DFT results

With PBEsol0, we obtain for tetragonal Ga2MoO6 (#136) a theoretical largest energy gap near the Fermi level of 2.637 eV and a theoretical occupied-unoccupied gap of 2.637 eV.
With HSEsol, we obtain for trigonal Hf8S11ClSe4 (#156) a theoretical largest energy gap near the Fermi level of 1.157 eV and a theoretical occupied-unoccupied gap of 0.000 eV.
With HSE06@PBE, we obtain for tetragonal ZnTe (zinc telluride) (#119) (at a (001) biaxial strain of +1.5%) a theoretical largest energy gap near the Fermi level of 2.038 eV and a theoretical occupied-unoccupied gap of 2.038 eV. Experiment gives unstrained ZnTe (F-43m) a band gap of 2.26 eV (bulk).
Calculations on orthorhombic GaAl3Sb2As2 (#38) with DFT-PBEsol yield a theoretical largest energy gap near the Fermi level of 0.390 eV and a theoretical occupied-unoccupied gap of 0.390 eV.
With DFT-PBE, we obtain for a sheet of In2SeS a theoretical largest energy gap near the Fermi level of 1.853 eV and a theoretical occupied-unoccupied gap of 1.853 eV.
With HSE06@PBE, we obtain for a substitutional As impurity at the P site (As_{P}) (next to 2 Al and 2 Ga) in orthorhombic GaAl2P3 (#44) (1 out of 15) a theoretical largest energy gap near the Fermi level of 2.251 eV and a theoretical occupied-unoccupied gap of 2.251 eV.
Calculations on a substitutional Bi impurity at the Ti site (Bi_{Ti}) in rhombohedral Na2TiMoO6 (#146) (1 out of 4) with LDA+U (remark: doubtful: the run may have ended in a false, metastable or unconverged electronic or spin state) yield a theoretical largest energy gap near the Fermi level of 0.924 eV.
With DFT (r2SCAN), we obtain for trigonal MgZnO2 (#156) a theoretical largest energy gap near the Fermi level of 2.143 eV and a theoretical occupied-unoccupied gap of 2.143 eV. As measured, Mg0.5Zn0.5O (alloy) has a band gap of 4.5 eV (film, metastable solid solution).
Calculations on a substitutional Pb impurity at the Al site (Pb_{Al}) (site 4 of 4) in monoclinic GaAl2N3 (#8) (1 out of 12) with PBEsol+D3 yield a theoretical largest energy gap near the Fermi level of 1.817 eV and a theoretical occupied-unoccupied gap of 0.000 eV. As measured, GaAl2N3 (alloy, P63mc) has a band gap of 4.87 eV (film, optical transmittance and reflectance).
Calculations on a substitutional Sn impurity at the In site (Sn_{In}) in hexagonal InAlS3 (#194) (doped with 12.5% tin) with DFT-PBEsol (remark: doubtful: the moment doesn't fit the electron count, so bands are partly filled on this k-mesh) yield a theoretical largest energy gap near the Fermi level of 0.436 eV and a theoretical occupied-unoccupied gap of 0.000 eV.
Calculations on neutral antisite Se on the S sublattice (Se_{S}) in orthorhombic Pb2SSe (#47) (biaxially strained by +0.75% in the (100) plane ({110} in cubic notation), cell of 32 atoms) with B3LYP yield a theoretical largest energy gap near the Fermi level of 1.052 eV and a theoretical occupied-unoccupied gap of 1.052 eV. Measurements on undoped PbS0.5Se0.5 (alloy, Fm-3m) find a band gap of 0.33 eV (300 K).
Calculations on a neutral P-site vacancy (V_{P}) in triclinic AlGa3PAs2Sb (#1) (calculated in a cell of 32 atoms) with r2SCAN+D3(BJ)-ATM yield a theoretical largest energy gap near the Fermi level of 0.219 eV and a theoretical occupied-unoccupied gap of 0.000 eV.